Ru₃Ga₂Ge₃ (space group #2) by r2SCAN -> density 9.11 g/cm³, energy above competing phases 30 meV/atom, cohesive energy 4.86 eV/atom
K₃Fe₄S₆ (space group #12) by PBEsol -> volume 19.9 Å³/atom
Na2ZnTiO4 (space group P2/c) by r2SCAN -> energy of formation -2.37 eV/atom
Ruddlesden-Popper Sr₂HfO₄ (space group #139) by r2SCAN -> electronic permittivity by r2SCAN 3.80
ZnSO4 (space group R-3), no spin by r2SCAN -> energy of formation -1.52 eV/atom; vs measured: ZnSO4 (orthorhombic, Pnma): formation enthalpy = -1.69 eV/atom
thorium tetrachloride (ThCl₄) (space group #141), NM calculation by r2SCAN+rVV10 -> volume 27.0 Å³/atom; vs measured: ThCl4 (I41/amd): volume = 26.88 Å³/atom (diffraction)
ZrVW (space group #38) by PBE -> volume 17.6 Å³/atom
CsNa₃Th₂F₁₂ (space group #146) by r2SCAN -> Young's modulus 25 GPa